First-principles data

body-centered cubic W
functional: rVV10
shear modulus (isotropic average): 151 GPa
Young's modulus (isotropic average): 388 GPa
Poisson coefficient ν in the isotropic approximation: 0.284
elastic stiffness c11: 508 GPa
elastic stiffness c12: 196 GPa
elastic stiffness c13: 196 GPa
experimental value: shear modulus 160.6 GPa (293 K), Young's modulus 406 GPa (wire), Poisson's ratio 0.28 (polycrystal, 295 K), C11 501 GPa (bcc), C12 207 GPa (single crystal)

orthorhombic Ag2CrO4
functional: r2SCAN+D3
remark: D3 may have made this false
lattice parameter a: 9.969 Å
b-axis length: 6.919 Å
c-axis lattice parameter: 5.452 Å
experimental value: a = 10.063, b = 7.029, c = 5.54 Å (diffraction, on the paper's own axes)

ilmenite CoTiO3
functional: HSEsol
Co spin magnetic moment ms: 2.58 μ_B
experimental value: ordered moment 3.08 μB (ilmenite, for Co, 1.5 K, neutron powder diffraction)

rhombohedral Bi2Te3
functional: RPBE
remark: it relaxed far from the starting structure; the highest of several in any direction
longitudinal optical phonon frequency at the Γ point: 135 cm⁻¹

Pb7Bi4Se13 (C2/m)
functional: HSEsol
computed energy gap: 0.85 eV
experimental value: band gap 0.29 eV (monoclinic)

MgAgAs-type ErPdSb
functional: RPBE
average volume per atom: 24.2 Å3/atom

CeSi (Pnma)
functional: rVV10
E_form: -0.59 eV/atom

fcc Sr
functional: optB86b-vdW
lattice parameter a: 5.930 Å
experimental value: a = 6.087 Å (fcc, 298 K)

La3CuGeSe7 (P63)
functional: optB86b-vdW
lattice parameter a: 10.701 Å
c-axis lattice parameter: 6.145 Å
experimental value: a = 10.62 Å (hexagonal)

hexagonal close-packed Os
functional: RPBE
longitudinal sound speed: 5.76 km/s
shear wave velocity: 3.41 km/s
ΘD: 462 K
experimental value: longitudinal speed of sound 5750 m/s (polycrystal, 293 K), transverse speed of sound 3340 m/s (hcp), Debye temperature 500 K (hexagonal)

alpha-SnSe (Pnma)
functional: r2SCAN+D3
E_form: -0.47 eV/atom
experimental value: formation enthalpy -88.7 kJ/mol (298.15 K)

Al2W3O12 (Pbcn)
functional: DFT (r2SCAN)
remark: the highest of several in any direction
longitudinal optical phonon frequency at the Γ point: 1059 cm⁻¹

alpha-Ta5Si3
functional: rev-vdW-DF2
average volume per atom: 15.8 Å3/atom
experimental value: volume 15.76 Å³/atom (diffraction)

alpha-NiS (P63/mmc)
functional: PBE+D3
remark: D3 may have made this false
lattice parameter a: 3.408 Å
c-axis lattice parameter: 5.145 Å
experimental value: a = 3.439, c = 5.348 Å (NiAs type)

theta-CuAl2 (I4/mcm)
functional: DFT (r2SCAN)
E_coh: 3.86 eV/atom

B2 FeAl
functional: vdW-DF2
bulk modulus K: 160 GPa
experimental value: bulk modulus 152 GPa

Tb3Fe5O12 (Ia-3d)
functional: DFT (PBE)
average volume per atom: 12.1 Å3/atom
experimental value: volume 12.02 Å³/atom (diffraction)

kagome-staircase Ni3V2O8
functional: vdW-DF2
remark: in its own antiferromagnetic order
net spin moment: 0.00 μ_B/atom

chalcopyrite CuFeS2, on the r2SCAN structure
functional: r2SCAN with independent particles and HSE06's gap, where absorption reaches 1 per μm
remark: by direct transitions alone, 0.13 eV above the indirect gap
computed Eg^opt: 1.71 eV
experimental value: band gap 0.53 eV (chalcopyrite)

cotunnite (PbCl2)
functional: HSE06, corrected for spin-orbit coupling
computed min. direct gap: 4.32 eV
experimental value: band gap 4.86 eV (orthorhombic, 5 K, from n=1 and n=2 excitons, assumed hydrogenic, exciton series)

eta-TiNi3 (P63/mmc)
functional: vdW-DF-cx
average volume per atom: 11.3 Å3/atom
experimental value: volume 11.67 Å³/atom (diffraction)

zinc-blende AlAs
functional: PET-OMat (a learned potential that was trained on PBE), at its own relaxed structure and not DFT's
E_form: -0.48 eV/atom
experimental value: formation enthalpy -28 kcal/mol

LiBaB9O15 (R-3c)
functional: DFT (r2SCAN)
E_form: -2.70 eV/atom

ScCo2 (Fd-3m)
functional: revTPSS
average volume per atom: 13.2 Å3/atom
experimental value: volume 13.63 Å³/atom (diffraction)

chalcopyrite CuInSe2, on the r2SCAN structure
functional: HSE06 with spin-orbit coupling
computed min. direct gap: 0.67 eV
experimental value: band gap 1.04 eV (298 K)

geikielite (MgTiO3) (R-3)
functional: DFT (r2SCAN)
remark: without LO-TO splitting
ω_max(Γ): 717 cm⁻¹
experimental value: highest zone-centre phonon 714 cm⁻¹ (powder, 293 K, Raman spectroscopy)

cubic InAs (F-43m)
functional: HSE06+D3
ΘD: 256 K
experimental value: Debye temperature 249 K (sphalerite, 0 K)

Be4B (P4/nmm)
functional: optB86b-vdW
E_form: -0.03 eV/atom
experimental value: formation enthalpy -18.8 kcal/mol (298 K)

AuTeI (P21/c), on the r2SCAN+rVV10 structure
functional: r2SCAN0
computed min. direct gap: 2.14 eV
experimental value: optical gap 0.9 eV (approximate value, spectral reflectance)

cubic Y2O3 (Ia-3)
functional: vdW-DF2
E_form: -3.97 eV/atom
experimental value: formation enthalpy -1905.3 kJ/mol (298 K)

inverse spinel MgFe2O4 (Imma)
functional: B3LYP
static relative permittivity: 17.1
experimental value: MgFe2O4 (spinel, Fd-3m): static permittivity 8.5 (microwave ferrite material)

rhombohedral KIO3 (R3m)
functional: r2SCAN+D4
E_form: -1.02 eV/atom
experimental value: KIO3 (P1): formation enthalpy -119.5 kcal/mol (single crystal, 298 K)